Compound & Symmetry & System & experiment & Theory & Remark & Result \\
\hline
ScZrRuIr intermetallic & F-43m, No. 216 & - & - & r2SCAN & doubtful & average electron speed at the Fermi level 3.730 10⁵ m/s \\
ordered Ba$_{0.8}$Ca$_{0.2}$Se & R-3m, No. 166 & under +3.38% shear between [0001] and [1-100] & - & PBEsol & - & calculated band gap 1.7 eV \\
strontium palladium bromide SrPdBr$_6$ & R-3, No. 148 & - & - & PBEsol & doubtful & static k value 11 \\
stannic selenide & R-3m, No. 166 & - & - & optB88-vdW & - & lowest zone-center optical phonon frequency (negative if imaginary) 98.57 cm⁻¹ \\
ordered Cs$_{0.5}$K$_{0.5}$MgSb$_{0.25}$As$_{0.75}$ & I4mm, No. 107 & - & - & r2SCAN & - & volume per atom 31 Å³/atom \\
zirconium niobium nitride ZrNb$_5$N$_6$ & P-6m2, No. 187 & - & - & r2SCAN & - & E$_f$ -1.4 eV per atom \\
AlBN2 & Pmn21 & - & - & PBEsol & - & bulk modulus K 258 GPa \\
SrLaAuGa & F-43m & on the lattice of CaLaAuGa & - & PET-OMat-S (machine-learned potential) & without LO-TO splitting & maximum zone-center phonon frequency (no LO-TO splitting) 143 cm⁻¹ \\
2H-germanium & - & - & Ge (Fd-3m): volume = 22.63 Å³/atom (298 K, diffraction) & PBEsol & - & volume per atom 23 Å³/atom \\
NaRuF6 & R-3 & - & - & PET-OMat-S (machine-learned potential) & doubtful: it relaxed to a cell whose proportions differ from the given one's by over 8% & volume per atom 17 Å³/atom \\
ordered In$_{0.25}$Ga$_{0.5}$Al$_{0.25}$P & P-4m2, No. 115 & +1% biaxial strain parallel to (001) & - & r2SCAN & - & strain energy 1.714 meV atom⁻¹; avg. in-plane stress (+ = tension) 1.283 GPa \\
TaCu$_3$S$_2$Te$_2$ & Cmm2, No. 35 & at 4 gigapascals & - & r2SCAN & - & volume per atom 22 Å³/atom \\
V$_3$Co$_6$ZnGa$_2$ intermetallic & Immm, No. 71 & - & - & PET-OMat-S (machine-learned potential) & - & Hill shear modulus 98.91 GPa; E$_{VRH}$ 254.4 GPa; max. Γ phonon freq. (computed cell) 284.6 cm⁻¹; excess enthalpy over a mechanical mixture of Fm-3m VCo$_2$Ga and Fm-3m VCo$_2$Zn 1.290 meV atom⁻¹; isotropic Poisson ratio (VRH) 0.286; longitudinal acoustic velocity (polycrystalline average) 6.312 km/s \\
La$_3$RuZn$_2$ intermetallic & P4/mmm, No. 123 & - & - & r2SCAN & - & density of states within about 0.2 eV of the Fermi energy 0.993 states/eV per atom \\
Ca$_2$La$_2$Ru intermetallic & P4/mmm, No. 123 & - & - & mBEEF & - & volume per atom 36 Å³/atom \\
ordered Ga$_{0.5}$Al$_{0.5}$Te$_{0.125}$Se$_{0.875}$ & P3m1, No. 156 & - & - & r2SCAN+D3(BJ) & - & E$_f$ -0.7 eV per atom \\